Computed values

According to GW (G₀W₀@PBEsol), wurtzite MgO [P63mc] has a calculated band gap E$_{g}$ of 5.69 eV. Experimentally, MgO (rock-salt, Fm-3m) has a band gap of 7.8 eV (approximate).
At the HSE06@PBE level, B3 BeS shows a calculated band gap E$_{g}$ of 4.05 eV. In experiments on it, the band gap is 5.5 eV.
At the LDA level, Ga$_{2}$AlP$_{2}$As [I$\bar{4}$m2] shows a calculated band gap E$_{g}$ of 1.34 eV.
According to HSE06, half-Heusler ScPtSb has a calculated band gap E$_{g}$ of 0.98 eV.
At the BLYP level, Ag$_{2}$ZnGe [F$\bar{4}$3m] shows a calculated band gap E$_{g}$ of 0.00 eV.
At the PBE level, AlB$_{2}$P$_{3}$ [Imm2] shows a calculated band gap E$_{g}$ of 0.48 eV.
According to PBEsol, zinc-blende Si$_{0.5}$Ge$_{0.5}$ has a calculated band gap E$_{g}$ of 0.47 eV. In the lab, Si0.5Ge0.5 (alloy, amorphous) shows an optical gap of 1.43 eV (film, hydrogenated a-Si,Ge:H, about 50 at.% Ge, magnetron sputtered, Tauc plot).
At the LDA level, PtBiSe [P2$_{1}$3] shows a calculated band gap E$_{g}$ of 0.00 eV. When PtBiSe (pyrite type) is measured, the band gap is 0 eV (a metal, no gap).
According to PBE, B2 AgCd has a calculated band gap E$_{g}$ of 0.00 eV. Experiment gives it a band gap of 0 eV (metallic, no gap).
According to HSE06, TiSiC$_{2}$ [P$\bar{4}$m2] (-3% (110) biaxial strain, out-of-plane dimension fixed) has a calculated band gap E$_{g}$ of 0.94 eV.
According to AM05, rock-salt NaBr [Fm$\bar{3}$m] has a calculated band gap E$_{g}$ of 4.39 eV. Measurements on it find a band gap of 7.1 eV.
According to HSE06@PBE, Ba4Se3O [Pm-3m] has a calculated band gap E$_{g}$ of 2.70 eV.
At the PBEsol level, fluorite-type SrCl$_{2}$ [Fm$\bar{3}$m] (ε$_{biax}$ = +1% in the (001) plane) shows a calculated band gap E$_{g}$ of 5.14 eV. Experiment gives unstrained SrCl2 (Fm-3m) a band gap of 7.5 eV.
According to HSE06@PBE, zinc-blende AlAs [F-43m] has a calculated band gap E$_{g}$ of 2.09 eV. In the lab, AlAs (F-43m) shows a band gap of 2.16 eV (approximate).
According to AM05, cubic TiC (9 GPa) has a calculated band gap E$_{g}$ of 0.00 eV.
According to GW (G₀W₀@PBE), zinc-blende ZnSe [F-43m] has a calculated band gap E$_{g}$ of 2.40 eV. In the lab, it shows a band gap of 2.58 eV (298 K, direct).